DFT-PBEsol gives rock-salt AgCl (biaxially strained by +1.5% in the (110) plane) a lowest zone-center optical phonon frequency (negative if imaginary) of 96.03 1/cm, an average high-frequency dielectric constant of 5.448 and a static refractive index n(0) averaged over directions of 2.334. In the lab, unstrained AgCl (Fm-3m) shows an electronic permittivity of 4 (square of refractive index) and a refractive index of 1.9803 (at 10000 nm, 297.05 K). HSE06@PBE predicts that ordered In<sub>0.5</sub>GaAl<sub>0.5</sub>O<sub>3</sub> [Cm] has a calculated lowest direct bandgap of 3.772 eV. SevenNet-l3i5 (machine-learned potential) gives Sn<sub>3</sub>GeSi<sub>2</sub> [P3m1] (biaxially strained by -0.5% in the (10-10) plane) an E<sub>strained</sub> − E<sub>unstrained</sub> of 0.397 meV atom⁻¹ and an average of the two in-plane principal stresses (tension taken as positive) of -0.447 GPa. PET-OMat-S (machine-learned potential) gives Cu<sub>2</sub>PbS<sub>2</sub> [I4/mmm] a heat of formation of -0.25 eV atom⁻¹. DFT (LDA) gives Cd3SSe2 [P-3m1] an average volume per atom of 21.1 Å³/atom. DFT-HSE06 predicts that a 2D sheet of Li<sub>4</sub>OI<sub>2</sub> has a calculated lowest direct bandgap of 5.648 eV. DFT-PBEsol predicts that InGaAlSb3 [P3m1] (+0.75% uniaxial strain along [1-100]) has an a-axis lattice constant of 4.448 angstrom, a cell parameter along the c axis of 10.86 angstrom, a density of 5.177 g cm⁻³, an average distance from each atom to its closest neighbor of 2.682 angstrom, a minimum first-shell coordination distance d<sub>min</sub> of Sb of 2.658 angstrom and a d<sub>max</sub> from Sb to its first coordination shell of 2.811 angstrom. DFT-PBE predicts that Zn<sub>3</sub>Ge<sub>3</sub>P<sub>4</sub>F<sub>4</sub> [Imm2] has a density of 3.794 g cm⁻³, an average distance from each atom to its closest neighbor of 2.131 angstrom, an a-axis lattice constant of 7.594 angstrom, a lattice parameter b of 7.702 angstrom, a cell parameter along the c axis of 9.188 angstrom and a mean first-shell distance at the F site of 2.264 angstrom. GLLB-SC predicts that 2H-SiC [P63mc] (-2.25% uniaxial strain along [11-20], other dimensions held) has a CBM effective mass of 0.37 m_0. Experiment gives unstrained SiC (α, P63mc) an electron mass of 0.6 m_e (averaged effective mass). HSE06@PBE predicts that MgZnO2 [R3m] has a calculated lowest direct bandgap of 3.459 eV. Experiment gives MgZnO2 (alloy, P63mc) a band gap of 4.5 eV (film). rSCAN gives InAu [P4/mmm] an electronic density of states near the Fermi level (within about 0.2 eV) of 0.394 states/eV per atom. DFT-r2SCAN predicts that ordered Hf<sub>0.25</sub>Zr<sub>0.5</sub>Ti<sub>0.25</sub>N [Cm] has an electronic density of states near the Fermi level (within about 0.4 eV) of 0.287 states/eV per atom. DFT-r2SCAN predicts that Ti<sub>2</sub>WNbO<sub>8</sub> [Immm] has an electronic density of states near the Fermi level (within about 0.4 eV) of 0.475 states/eV per atom. PBE+D3(BJ) predicts that a sheet of SnS2 (+3% biaxial strain in its plane) has a calculated lowest direct bandgap of 1.809 eV. DFT-PBE gives TaBiBa<sub>2</sub>O<sub>6</sub> [P4/mmm] an average volume per atom of 16.2 Å³/atom. DFT (LDA) predicts that ordered AlP<sub>0.5</sub>As<sub>0.5</sub> [Pmn2<sub>1</sub>] has a Hill shear modulus of 46.04 GPa, an E<sub>Hill</sub> of 116.2 GPa, a ν (Hill average) of 0.262, an empirical-model Hv of 6.952 GPa and a longitudinal sound velocity v<sub>l</sub> (polycrystalline) of 6.740 km s⁻¹. DFT-r2SCAN predicts that NbY<sub>3</sub>O<sub>7</sub> [Cmmm] (P = 20 GPa) (remark: doubtful) has a CBM effective mass of 0.93 m_0. PW91 gives Ta<sub>2</sub>ScLuO<sub>8</sub> [Cm] a CBM effective mass of 0.98 m_0. DFT-PBE gives B2 MgLa an electronic density of states near the Fermi level (within about 0.2 eV) of 1.051 states/eV per atom and a mean Fermi velocity ⟨v<sub>F</sub>⟩ of 3.431 10⁵ m/s. DFT-PBEsol gives ordered Sn<sub>0.5</sub>Ge<sub>0.5</sub>Te [P4/mmm] a calculated bandgap energy of 0.00 eV. PBE+U gives Ni2SbO5 [I41/amd] an average volume per atom of 13.3 Å³/atom. SevenNet-l3i5 (machine-learned potential) gives Al<sub>3</sub>In<sub>2</sub>CuO<sub>8</sub> [Cm] (biaxially strained by +0.8% in the (001) plane) an average volume per atom of 11.5 Å³/atom. DFT-r2SCAN predicts that LaYNi2O6 [P4/mmm] has an electronic density of states near the Fermi level (within about 0.2 eV) of 0.231 states/eV per atom. rev-vdW-DF2 gives zinc-blende InP [F-43m] (-2% biaxial strain in the (001) plane) an E<sub>strained</sub> − E<sub>unstrained</sub> of 5.704 meV atom⁻¹ and an average of the two in-plane principal stresses (tension taken as positive) of -1.779 GPa.